α-Mg3Bi2 in P-3m1 by AM05 → lattice parameter a 4.666 Å, unit-cell parameter c 7.351 Å [experiment: a = 4.675, c = 7.416 Å (La2O3 type, low-temperature alpha form)]
Zn₂MoO₄(TeO₃) in P2₁, No. 4 by r2SCANh → lattice parameter a 5.154 Å, b lattice parameter 8.417 Å, unit-cell parameter c 7.256 Å, crystallographic angle β 99.57 degrees
K2Mg(CO3)2 in R-3m by revPBE → lattice parameter a 5.264 Å, unit-cell parameter c 18.597 Å [experiment: a = 5.155, c = 17.31 Å (298 K, synchrotron powder XRD)]
CoSb₃ in Im3̄, No. 204 by BLYP → lattice parameter a 9.329 Å [experiment: a = 9.039 Å]
monoclinic LaNbO₄ by r2SCAN+rVV10 → lattice parameter a 7.324 Å, b lattice parameter 11.474 Å, unit-cell parameter c 5.193 Å, crystallographic angle β 130.76 degrees [experiment: a = 7.358, b = 11.538, c = 5.213 Å (single crystal, single-crystal X-ray diffraction, on the paper's own axes)]
L12 CrPt₃ in Pm3̄m, No. 221 by PBE0 → lattice parameter a 3.910 Å [experiment: a = 3.873 Å (diffraction)]
PdCrO2 in R-3m by DFT-HSE06 → lattice parameter a 2.937 Å, unit-cell parameter c 17.960 Å [experiment: a = 2.923, c = 18.093 Å (delafossite, 300 K, hexagonal setting, synchrotron X-ray powder diffraction)]
cubic ZrO2 in Fm-3m by DFT-PBE → lattice parameter a 5.116 Å [experiment: a = 5.08 Å (fluorite)]